an extra Al atom in amorphous ZrO2, charge +3, mean over cells by r²SCAN+rVV10 on r²SCAN geometries (remark: not checked against measurements; a learned potential made the glass; a lower path may be missing) -> overall barrier to travel 10 Å from the most stable position 3.68 eV
pseudomorphic W on bare TiC(100), 3 monolayers by r²SCAN+rVV10 -> workfunction 4.44 eV, nearest-neighbor distance from the first layer to substrate C 2.06 Å, Bader charge per atom in the first layer 0.26 e, top-layer spin magnetic moment per atom (Hirshfeld, absolute value) 0.00 μB, top-layer ε_d relative to E_F 0.02 eV
InGaZnO₄ in a low-density amorphous state at 5.24 g/cm³, Ga atom (bonded to 5 O at 1.85 to 2.13 Å), defect-free, quenched sample 4 by r²SCAN with semicore states (remark: such values missed their lab check; a learned potential made the glass) -> quadrupole interaction constant C_Q of the ⁷¹Ga nucleus 22.4 MHz
cubic Au₃Cd [Pm3̄m, No. 221] by RPBE + Boltzmann transport with electron-phonon scattering (remark: the same calculation in r2SCAN missed its lab check on Hall coefficients for a constant mean free path) -> 295 K ordinary Hall coeff. (low field, − for electrons, + for holes) -0.555 ×10⁻¹⁰ m³/C, phonon-limited μ_H(295 K) 7.7 cm² V⁻¹ s⁻¹
amorphous Si3N4 with 4.3 NH2 and 4.3 NH per nm², reaction N-H* + MoO2Cl2 → N-MoO2Cl* + HCl at a full inhibitor layer of CF3COOH (bound by CF3COOH + NH2* → C2O2F3* + NH3; 3.4 per nm²), less one molecule per cell,, 1.16 nm² cell, gas at 10 Pa by transition-state theory on r²SCAN+rVV10 (remark: not checked against measurements; its edge-sharing tetrahedra may be unusually reactive; one patch of a glass that a learned potential made; the slab has a lower form; with estimated vibrations) -> lg(r_net / s⁻¹) per site, competing pathways excluded, T = 250 °C -2.1, lg(r_net / s⁻¹) per site, competing pathways excluded, T = 400 °C -1.8, lg(r_net / s⁻¹) per site, competing pathways excluded, T = 550 °C -1.6
metathesis reaction GeCl₄ + SiH₃N(CH₃)₂ → GeCl₃N(CH₃)₂ + SiH₃Cl in the gas phase by transition-state theory with Eckart tunneling on r²SCAN-D4//ωB97X-D3(BJ) (remark: not checked against measurements; part of the path wasn't followed, so the barrier may be higher) -> log10 k at 100 °C (high-pressure limit, k in cm³ molecule⁻¹ s⁻¹) -23.8, log10 k at 200 °C (high-pressure limit, k in cm³ molecule⁻¹ s⁻¹) -22.1, log10 k at 300 °C (high-pressure limit, k in cm³ molecule⁻¹ s⁻¹) -21.0, log10 k at 400 °C (high-pressure limit, k in cm³ molecule⁻¹ s⁻¹) -20.2
gaseous ZnMe(SiH3) by PBE0-D3(BJ) -> dipole moment 0.94 D, ε_HOMO -7.03 eV, computed E_gap (HOMO-LUMO) 6.23 eV, zero-point correction 155.2 kJ mol⁻¹, S°_298 330 J/(mol K), harmonic wavenumber of the strongest infrared band 2186 cm⁻¹
amorphous In-Ga-Zn oxide (In:Ga:Zn = 3:1:1), O atom (of a hydroxyl; neighbours Ga at 1.88 Å (which has 4 O), In at 2.36 Å (5 O); H at 0.993 Å; 0.99 Å from the defect) at an O vacancy holding two H (charge +2; as one H on metal and a hydroxyl; the missing O was bonded to 3 In and 1 Ga; nearest metals Ga at 1.7 Å, In at 2.3 Å, In at 2.6 Å, In at 2.9 Å and In at 3.3 Å) by r²SCAN (remark: not checked against measurements; a learned potential made the glass; without the cell's charged background, about 0.2 eV higher per unit of positive charge; with the core hole its sign may differ) -> initial-state ΔBE(O 1s) vs. the O mean in the defect-free film 0.76 eV, defect-induced initial-state shift in the O 1s binding energy of the same atom 0.84 eV
free-standing (101) slab of polar orthorhombic (Pca21) ZrO₂ with 8 cation layers, polar axis c, at -1.5% biaxial strain, with 1 × (OH⁻ added on the positive face and H⁺ added on the negative face) per 36 Å² cell by r²SCAN+rVV10 (remark: the same calculation in HSE06 missed its lab check; sensitive to the arrangement of H; the k-mesh can miss a band edge) -> IP (bulk VBM, P⁺ surface) 6.26 eV, ionisation energy from the bulk band edge (polarisation's negative face) 6.29 eV
gas-phase dissociative electron attachment e⁻ + Htfac → CF3C(OH)CHC(O)CH2⁻ (rearranged) + H, parent molecule: trifluoroacetylacetone (enol) by B2GP-PLYP-D3(BJ)//ωB97X-D3(BJ) (remark: not checked against measurements) -> thermochemical reaction threshold ΔE(0 K) 1.04 eV
diamond cubic Si [Fd3̄m, No. 227], Cr_{Si} defect, charge 0, spin 1, about Td symmetry, nucleus: Cr with 4 Si at 2.44 to 2.45 Å, part of the defect and with the most spin by r²SCAN on HSE06 geometries (remark: transition-metal guests' couplings missed their lab check; may be spin-contaminated; the orbital term is left out, and may be large; in a test radical the isotropic part was over 25% off the all-electron value) -> isotropic component of the chromium-53 hyperfine tensor -11.7 MHz, b(⁵³Cr) (hyperfine convention A∥ = a_iso + 2b) 0.00 MHz
amorphous mixed oxide of indium, gallium and zinc in the atomic proportions 1:1:2, O atom (bonded to 4 Zn; 3.39 Å from the defect) at interstitial H (charge +1; as a hydroxyl; nearest metals Ga at 2.3 Å, Zn at 2.4 Å, Zn at 2.5 Å, Zn at 2.6 Å and In at 3.1 Å) by r²SCAN (remark: such values missed their lab check; a learned potential made the glass; the sign means little, as η is near 1) -> ¹⁷O quadrupolar coupling constant C_Q 2.38 MHz, η_Q 0.90
Ta3I7 [Cmce] by rev-vdW-DF2 -> volume per atom 35 Å^3/atom [observed: volume 34.08 Å³/atom (diffraction)]
amorphous mixed oxide of indium, gallium and zinc in the atomic proportions 2:1:1, Zn atom (bonded to 4 O at 1.91 to 2.01 Å), defect-free, quenched sample 1 by r²SCAN (remark: such values missed their lab check; a learned potential made the glass; the sign means little, as η is near 1) -> ⁶⁷Zn C_Q -8.4 MHz, η_Q 0.94
AlSb [F-43m], Frank partial of interstitial type, Burgers vector 1/3⟨111⟩, line along ⟨110⟩, fault plane (111), lowest core structure found, dipole array with cores 23 Å apart by dielectric-dependent r²SCAN hybrid on r²SCAN geometries (remark: not checked against measurements; a split core, whose energy depends on the cell) -> total energy per unit length of dislocation line, E_core + E_el + E_SF, Al/Sb core average 0.853 eV/Å
amorphous MoO₃ with 4.1 × 10¹⁴ OH/cm² (model of Mo native oxide), reaction O-H* + Mo(NtBu)2(NMe2)2 → O-Mo(NtBu)2(NMe2)* + HNMe2 (Mo(NtBu)2(NMe2)2 = bis(tert-butylimido)bis(dimethylamido)molybdenum), 1.46 nm² cell by HSE06-D3(BJ)//r²SCAN+rVV10 (remark: not checked against measurements; one patch of a glass that a learned potential made) -> reaction energy before product desorption, relative to the separated reactants -1.92 eV, E(separated products) − E(separated reactants) -1.15 eV, desorption energy of the gaseous by-product 0.77 eV
N_O in amorphous In-Ga oxide (In:Ga = 1:2), at an O site originally bonded to Ga at 1.90 Å, Ga at 1.90 Å, Ga at 1.97 Å, In at 2.54 Å by DD-PBE0 (remark: a learned potential made the glass; not checked against measurements, and a related check on crystals missed; one site in one model) -> O-vacancy filling reaction energy vs. ½N₂ (q_empty = 0, q_filled = -1, E_F at CBM, favorable below zero) -2.19 eV, O-vacancy filling reaction energy vs. ½N₂ (q_empty = +2, q_filled = -1, E_F at CBM, favorable below zero) -3.07 eV
second intermediate in the aqueous cleavage of the Si-O bond of Si(OSiH3)3-OH (a cluster model of SiO2) by water, 3 further explicit waters, in pure water, associative path; at this point: adduct by ωB97M-V/SMD//B3LYP-D4 -> Wiberg bond order between the central Si and the leaving O 0.67, IAO partial charge of the central Si 1.86 e, q_IAO(leaving O) -0.87 e
cubic NiZnSb [F4̄3m, No. 216], (111) top surface, current along [10-1], single crystal with fully diffuse surfaces by r²SCAN + a Boltzmann size-effect model (remark: not checked against measurements; its bulk resistivity comes from a calculation that missed its lab check) -> film resistivity ρ at t = 5 nm, T = 295 K 19.3 μΩ cm, film resistivity ρ at t = 10 nm, T = 295 K 13.4 μΩ cm, film resistivity ρ at t = 20 nm, T = 295 K 10.3 μΩ cm
the gas-phase dissociative electron attachment e⁻ + V(OMe)3 → V(OMe)2 + OCH3⁻ by ωB97M-V//ωB97X-D3(BJ) (remark: not checked against measurements) -> thermochemical reaction threshold ΔE(0 K) 1.86 eV
the aqueous equilibrium [MoO2(H3SiO4)2(H2O)2] ⇌ [MoO2(H3SiO4)2(OH)]⁻ + H2O + H⁺, ligand, in any protonation state: silicate by ωB97M-V/C-PCM//B3LYP-D4 with no outer waters and a literature proton hydration energy (remark: the same calculation in ωB97M-V/SMD missed its lab check) -> acid dissociation constant (pKa) at 25 °C 4.0
β-ZrF₄ (100) surface, top Zr atom (originally bonded to 6 F) carrying 1 NMe2 (the surface has 1 F fewer), 1.54 nm² cell by r²SCAN+rVV10 -> Bader atomic charge of Zr 2.70 e, total Bader charge of the ligands -0.33 e, Δz(Zr), outward positive 0.04 Å, shortest bond length between the Zr atom and the surface 2.06 Å, number of bonds anchoring the zirconium atom to the surface that remain 5
GaN:Yb (4.17 cat%), layered hexagonal structure with the layers fixed flat, stress-free, one quasi-random Ga46Yb2N48 cell by r²SCAN+rVV10 (remark: not checked against measurements) -> energy relative to the wurtzite phase 454.2 meV per formula unit
α-Ga₂O₃ [R3̄c, No. 167], Clᵢ defect by HSE06 (remark: the guest may have taken a host atom's site) -> d_min(Cl–Ga), q = -1 2.21 Å
sublimation In2(C6H12NO)2(Me)4(s) → In2(C6H12NO)2(Me)4(g) (C6H12NO has SMILES CC([O-])=NC(C)(C)C), molecular crystal, space group P-1, hypothetical packing copied from the Al analogue by rev-vdW-DF2 (remark: this method missed its lab check on differences between like compounds; this functional's sublimation energies depend on the pseudopotentials) -> sublimation energy at 0 K without ZPE 123.8 kJ mol⁻¹, sublimation enthalpy ΔH_sub at 298 K 116.8 kJ mol⁻¹, energy required to separate the crystal into isolated molecules frozen at their crystal geometry 133.3 kJ mol⁻¹, energy change on relaxing an isolated molecule from its crystal geometry -9.5 kJ mol⁻¹
CHCHCH* → C₂H₂* + CH* reaction on silicon-terminated IrSi(011) (axes b < a < c) by harmonic transition-state theory on r²SCAN+rVV10//rev-vdW-DF2 (remark: the same calculation in rev-vdW-DF2 missed its lab check on barriers) -> log10(k_1/s⁻¹), forward step, T = 200 °C -6.9, log10(k_1/s⁻¹), forward step, T = 300 °C -3.5, log10(k_1/s⁻¹), forward step, T = 400 °C -1.0, log10 k_b (s⁻¹ per site, unit coverages) at 300 °C 6.8
cubic Nb [Im3̄m, No. 229], He interstitial at the (112) coherent twin boundary, after sliding sideways from the ideal structure by r²SCAN -> Bader charge on He at the most stable fault site -0.20 e, d_NN(He), lowest-energy fault site 1.946 Å, Bader charge of He far from the fault -0.20 e, nearest-neighbor distance of He far from the fault 1.966 Å, relaxation volume at a bulk-like site far from the fault plane 6.4 Å3
amorphous indium gallium oxide with an atomic In:Ga ratio of 1:1, Ga atom (bonded to 4 O; 3.56 Å from the defect) at interstitial H (charge -1; as a hydroxyl; nearest metals Ga at 2.5 Å, In at 2.7 Å, Ga at 2.8 Å, In at 3.1 Å and Ga at 3.3 Å) by r²SCAN (remark: such values missed their lab check; a learned potential made the glass; it may ionize in a larger cell; metals trap two of the electrons, and in HSE06 such forms are almost never as stable as charge +1; includes a lasting rearrangement of the glass; the sign means little, as η is near 1) -> quadrupole interaction constant C_Q of the ⁷¹Ga nucleus 6.8 MHz, η_Q 0.94
dissociative electron ionisation of an isolated SnCl₃(NC₄H₈) molecule into SnCl₃⁺, neutral NC₄H₈ and 2 outgoing electrons, ligand: pyrrolidino by r²SCAN-D4//ωB97X-D3(BJ) (remark: not checked against measurements) -> thermochemical reaction threshold ΔE(0 K) 10.92 eV
a 5-layer stack of MoS2 in AbA BcB CaC AcA BaB stacking, sites lettered from the bottom, anions in capitals by rev-vdW-DF2 with spin-orbit coupling (remark: not checked against measurements) -> site-averaged electrostatic potential difference φ_2 − φ_1 (layers indexed bottom to top) -52.8 mV, site-averaged electrostatic potential difference φ_3 − φ_2 (layers indexed bottom to top) -63.0 mV, site-averaged electrostatic potential difference φ_4 − φ_3 (layers indexed bottom to top) -0.1 mV, site-averaged electrostatic potential difference φ_5 − φ_4 (layers indexed bottom to top) 52.9 mV
C49 HfSi2 [Cmcm], (111) top surface, current in that plane and perpendicular to [10-1], single crystal with fully diffuse surfaces by r²SCAN + a Boltzmann size-effect model (remark: not checked against measurements; its bulk resistivity comes from a calculation that missed its lab check) -> film resistivity ρ at t = 5 nm, T = 295 K 80.2 μΩ cm, film resistivity ρ at t = 10 nm, T = 295 K 58.8 μΩ cm, film resistivity ρ at t = 20 nm, T = 295 K 47.0 μΩ cm
*HCO → *CH + *O on theta-CuAl₂(001) (Al-terminated) by harmonic transition-state theory on optB88-vdW//rev-vdW-DF2 (remark: the same calculation in rev-vdW-DF2 missed its lab check on barriers) -> log10(k_1/s⁻¹), forward step, T = 200 °C 8.0, log10(k_1/s⁻¹), forward step, T = 300 °C 8.9, log10(k_1/s⁻¹), forward step, T = 400 °C 9.6, log10 k_b (s⁻¹ per site, unit coverages) at 300 °C -9.3